When tetragonal perovskite strontium zirconate is calculated with DFT-r2SCAN, the density-of-states mass of the electrons is 1.60 mₑ, the electron mass in the lightest direction is 0.50 mₑ, the electron mass in the heaviest direction is 0.89 mₑ, the electrons' distance to the next band at their edge is 0.00 eV, the density-of-states mass of the holes is 8.02 mₑ and the hole mass in the lightest direction is 1.68 mₑ. When ZnTiN2 (space group Pna21) is calculated with DFT-r2SCAN, the density-of-states mass of the electrons is 1.66 mₑ, the electron mass in the lightest direction is 1.02 mₑ, the electron mass in the heaviest direction is 1.34 mₑ, the electrons' distance to the next band at their edge is 0.31 eV, the density-of-states mass of the holes is 5.82 mₑ and the hole mass in the lightest direction is 0.72 mₑ. We ran r2SCAN+rVV10 on antiperovskite Mg3SbN and found that its density-of-states mass of the electrons is 0.50 mₑ, its electron mass in the lightest direction is 0.24 mₑ, its electron mass in the heaviest direction is 0.24 mₑ, its electrons' distance to the next band at their edge is 1.65 eV, its density-of-states mass of the holes is 0.99 mₑ and its hole mass in the lightest direction is 0.37 mₑ. When InOCl (space group Pmmn) is calculated with DFT-r2SCAN, the density-of-states mass of the electrons is 0.35 mₑ, the electron mass in the lightest direction is 0.30 mₑ, the electron mass in the heaviest direction is 0.44 mₑ, the electrons' distance to the next band at their edge is 2.71 eV, the density-of-states mass of the holes is 6.17 mₑ and the hole mass in the lightest direction is 0.76 mₑ. When scandium oxychloride (ScOCl) (space group R-3m) is calculated with DFT-r2SCAN, the density-of-states mass of the electrons is 4.75 mₑ, the electron mass in the lightest direction is 1.10 mₑ, the electrons' distance to the next band at their edge is 0.84 eV, the density-of-states mass of the holes is 4.42 mₑ, the hole mass in the lightest direction is 1.76 mₑ and the hole mass in the heaviest direction is 2.73 mₑ. When Lu2CaSe4 (space group P2/m) is calculated with r2SCAN+rVV10, the density-of-states mass of the electrons is 0.59 mₑ, the electron mass in the lightest direction is 0.26 mₑ, the electron mass in the heaviest direction is 2.77 mₑ, the electrons' distance to the next band at their edge is 1.78 eV, the density-of-states mass of the holes is 0.83 mₑ and the hole mass in the lightest direction is 0.43 mₑ. We ran DFT-r2SCAN on cubic silver molybdate and found that its density-of-states mass of the electrons is 0.91 mₑ, its electron mass in the lightest direction is 0.96 mₑ, its electron mass in the heaviest direction is 0.96 mₑ, its electrons' distance to the next band at their edge is 0.57 eV, its density-of-states mass of the holes is 6.89 mₑ and its hole mass in the lightest direction is 3.80 mₑ. When wurtzite zinc sulfide is calculated with DFT-r2SCAN, the density-of-states mass of the electrons is 0.198 mₑ, the electron mass in the lightest direction is 0.186 mₑ, the electron mass in the heaviest direction is 0.213 mₑ, the electrons' distance to the next band at their edge is 0.86 eV, the density-of-states mass of the holes is 1.786 mₑ and the hole mass in the lightest direction is 1.011 mₑ. In the lab, ZnS (P63mc) shows an electron mass of 0.28 m_e (experimental value quoted from Madelung's 1992 compilation) and a hole mass of 0.49 m_e (in the basal plane, top).